Calculations on Li7NaO8 [Imm2] with HSE06 yield a crystal density of 2.012 g/cc, a mean nearest-neighbour distance of 1.707 Å, a length of lattice vector a of 6.666 Å, a b-axis length of 7.032 Å, a cell parameter along the c axis of 7.026 Å and a mean bond length at the Li site for 4-fold coordination of 1.934 Å.

Calculations on the point defect Cr_Te (site 3 of 3) in monoclinic As2Te3 (substituted fraction x = 1/18) with rVV10 (remark: doubtful: the moment doesn't fit the electron count, so bands are partly filled on this k-mesh) yield a cell spin magnetic moment of 3.196 μB and a largest on-site spin moment of 3.140 μB.

Calculations on the (100) surface of TiTa [Cmmm] (9.3 Å film) with optPBE-vdW (remark: doubtful: the cells may differ in a second way, such as a distortion that only some of them made, so their differences needn't come from the stated change) yield a D(E) averaged from about 0.2 eV below to about 0.2 eV above EF of 1.636 states/eV per atom.

Calculations on the point defect Ti_Nb in Mo4NbTa3 [P4/mmm] (substituted fraction x = 1/4) with HSE06 yield a D(E) averaged from about 0.4 eV below to about 0.4 eV above EF of 0.683 states/eV per atom.

Calculations on MoV2CrN4 [P3m1] with LDA yield a D(E) averaged from about 0.2 eV below to about 0.2 eV above EF of 0.441 states/eV per atom.

With PBEsol, we obtain for the point defect Au_Ni^0 (next to 1 Au, 7 In and 3 Ni) in In2AuNiPd [P3m1] (30-atom host supercell, chemical potentials taken from the elemental phases) a formation enthalpy of -0.15 eV.

With WC, we obtain for a neutral Pd interstitial in Sr2Ca6IrPd [Fm-3m] (30-atom cell) a D(E) averaged from about 0.4 eV below to about 0.4 eV above EF of 0.691 states/eV per atom.

Calculations on the point defect v_Hg^0 in HgBa2Sb2 [Cmc21] (30-atom host supercell, chemical potentials taken from the elemental phases) with r2SCAN (remark: doubtful) yield a formation enthalpy of 1.66 eV.

Calculations on ZnCu2I4 [I-42m] with PET-MAD-S 1.6 (machine-learned potential) yield a bulk elastic modulus of 24 GPa.

With PBEsol, we obtain for a thin (110)-oriented layer of PtNb8 (approximately 14 Å thick, with Mo on the outermost Nb sites) a D(E) averaged from about 0.2 eV below to about 0.2 eV above EF of 1.002 states/eV per atom.

With HSE06, we obtain for the point defect Cd_In in InPt2Ba5 [Fmmm] (substituted fraction x = 1/4) a substitution energy of 0.52 eV.

With PBEsol, we obtain for the point defect Zr_Ti (13-fold site) in In2FeTi6 [P-62m] (substituted fraction x = 1/18) a D(E) averaged from about 0.4 eV below to about 0.4 eV above EF of 1.206 states/eV per atom.

Calculations on SnW4S10 [Cm] with HISS yield a theoretical Eg (direct) of 0.224 eV.

Calculations on the point defect Sn_Ru in RuBiF6 [R-3] (substituted fraction x = 1/4) with r2SCAN yield a substitution energy of -2.29 eV.

Calculations on Al7InPAs7 [Cm] with DD-RSH-CAM yield a theoretical maximum bandgap in the neighbourhood of the Fermi energy of 2.148 eV and a theoretical energy of the lowest unoccupied state relative to the highest occupied state of 2.148 eV.

Calculations on the (010) GaRu2V2 surface [Cmcm] (10.6 Å slab) with PBEsol yield a surface energy γ of 3.37 J/m2.

With r2SCAN, we obtain for a neutral Cd vacancy in MgCdS2 [P-4m2] (32-atom cell, from the pure elements) a formation enthalpy of 4.92 eV.

With r2SCAN, we obtain for Sn2Cu2Pr [P4/nmm] a formation energy of -0.48 eV/atom.

Calculations on Zr substituting for Pt in half-Heusler TiPtGe [F-43m] (1 in 8) with rSCAN yield a theoretical energy of the lowest unoccupied state relative to the highest occupied state of 0.000 eV.

Calculations on scheelite-type VScO4 with r2SCANh yield a theoretical maximum bandgap in the neighbourhood of the Fermi energy of 3.724 eV and a theoretical energy of the lowest unoccupied state relative to the highest occupied state of 3.724 eV. When VScO4 (I41/amd) is measured, the optical gap is 3.49 eV (77 K, lowest band of the luminescence excitation spectrum).

With HSE12, we obtain for the (110) GaFeMn2 surface [Fm-3m] (8.2 Å slab) (remark: doubtful) an electron work function of 4.32 eV.

With GAM, we obtain for the (010) WZnO4 surface [P21/c] (7.0 Å slab) (remark: doubtful: it includes the strain energy of another functional's geometry) a surface energy γ of 0.17 J/m2.

Calculations on W3VN4 [Imm2] with r2SCAN yield a D(E) averaged from about 0.2 eV below to about 0.2 eV above EF of 0.501 states/eV per atom.

Calculations on the (11-20) LaKS2 surface [R-3m] (6.4 Å slab) with HSE06 yield a theoretical Eg (direct) of 2.814 eV.